DFT results

CoRh2Zn (space group P4/mmm) by r2SCAN meta-GGA -> volume 13.2 Å³ per atom
Y7AlGeSi7O28 (space group #1) by PBE0 -> volume 12.6 Å³ per atom
Sc4Ir3Hg2 (space group R-3m) by r2SCAN meta-GGA -> volume 19.5 Å³ per atom
orthorhombic InS by r²SCAN+rVV10 -> volume 23.7 Å³ per atom; vs measured: volume 23.29 Å³/atom (diffraction)
ordered Hg0.5Cd0.25Zn0.25Se (space group #82) by r²SCAN+rVV10 -> volume 27.0 Å³ per atom
Ge3Sb2O9 (space group #176) by HSEsol -> volume 14.9 Å³ per atom; vs measured: volume 14.83 Å³/atom (diffraction)
Hf2TiWC4 (space group #10) by r2SCAN meta-GGA -> volume 11.2 Å³ per atom
TbCu4Ag (space group #216) by r2SCAN meta-GGA -> volume 14.8 Å³ per atom
Ba6Mg2Sb2Te5 (space group #166) by r²SCAN+rVV10 -> volume 39.4 Å³ per atom
LiCuZn4 (space group Amm2) by DFT (PBEsol) -> volume 13.0 Å³ per atom
ordered V2W0.5Mo1.5O11 (space group #9) by r2SCAN meta-GGA -> volume 13.1 Å³ per atom
YMnBi2 (space group #194) by r2SCAN meta-GGA -> volume 27.8 Å³ per atom